In experiments on unstrained SnS (orthorhombic puckered-layer (Pmcn), Pnma), the smallest direct gap is 1.28 eV (300 K, polarized reflection/transmission).
Q: What does rev-vdW-DF2 give for alpha-SnS [Pnma] (+1.5% biaxial strain in the (100) plane) (remark: doubtful)?
A: The calculated lowest direct bandgap is 1.010 eV.

Task: estimate the DFT-PBE result for W2TeO9 [Cmmm] (+1.5% shear strain between [100] and [001]).
Answer: calculated lowest direct bandgap 1.390 eV

Experimentally, unstrained Zr0.5Ti0.5O2 (alloy, Pbcn) has a band gap of 3.65 eV (diffuse reflectance at room temperature).
Task: estimate the hybrid DFT (HSE06) result for orthorhombic ordered Zr₀.₅Ti₀.₅O₂ [Cmmm] (-1% biaxial strain in the (001) plane).
Answer: calculated lowest direct bandgap 3.811 eV

Q: What does DFT-PBEsol give for hexagonal Br₂ITl₃ [P6̄m2]?
A: The calculated lowest direct bandgap is 1.595 eV.